- cubic N2NaP (space group Fd-3m): MACE-MPA-0 (machine-learned potential) average volume per atom 12.9 A^3/atom; vs measured: N2NaP (I-42d): volume 10.78 Å³/atom (diffraction)